DFT results

Rh$_{3}$Co$_{7}$ in Cm, monoclinic, Rh-site Ag (AgRh) (next to 10 Co and 2 Rh), 1-in-9 replacement by PBEsol (remark: doubtful: it relaxed to a cell whose proportions differ from the given one's by over 8%) => density of states within about 0.4 eV of the Fermi level 1.149 states/eV per atom, spin polarisation near the Fermi level -22.55 %, net spin moment of the cell 40.02 μB, largest spin moment on one atom 1.816 μB
cubic perovskite BaZrO$_{3}$ by MACE-MPA-0 (machine-learned potential) => longitudinal speed of sound in a polycrystal 6.654 km/s, transverse speed of sound in a polycrystal 3.789 km/s, elastic Debye temperature 503.7 K [experiment: Debye temperature = 544 K (from elastic constants, ultrasonic pulse echo)]
RbGaF$_{3}$ in P1, triclinic, neutral Cu interstitial (Cu$_{\mathrm{i}}$), 30-atom supercell by r2SCAN => net spin moment of the cell 1 μB, largest spin moment on one atom 0.164 μB
MnPd$_{2}$Ga, (100)-oriented slab, film thickness ca. 8 Å, Miller indices {110} referred to the underlying tetragonal lattice by HSE06 => calculated band gap 0.00 eV
MoCoP in Pnma, orthorhombic by PBEsol => density of states within about 0.4 eV of the Fermi level 0.693 states/eV per atom
SrCaAg$_{3}$ in Cmcm, orthorhombic, Ca-site Cd (CdCa), 1-in-6 replacement by PBEsol => substitution energy 0.38 eV
ThNAt in P4/nmm, tetragonal, 2D sheet, 1 ML by HSE06+D3(BJ) => ionization potential 6.19 eV
Cu$_{4}$Al$_{3}$ in R$\bar{3}$, rhombohedral by r2SCAN => formation energy -0.21 eV per atom
ordered Mg$_{0.5}$Cd$_{0.5}$S in Pmc2$_{1}$, orthorhombic, (010) slab, 14.1 Å thick film by TASK => ionization potential 6.66 eV
Ti2PtNi2 in P4/mbm by PBEsol => elastic constant C33 269.5 GPa, elastic constant C44 89.65 GPa, Poisson's ratio (Hill average) 0.309, longitudinal speed of sound in a polycrystal 5.616 km/s, transverse speed of sound in a polycrystal 2.951 km/s, elastic Debye temperature 415.9 K
A15 Nb3Ge in Pm-3n, Na substituting for Nb, 1 in 24 by r2SCAN+SOC => substitution energy 2.17 eV
CsZnAs in C2/m, monoclinic, (010) slab, 4.2 Å thick film by HSE06 => calculated band gap 0.85 eV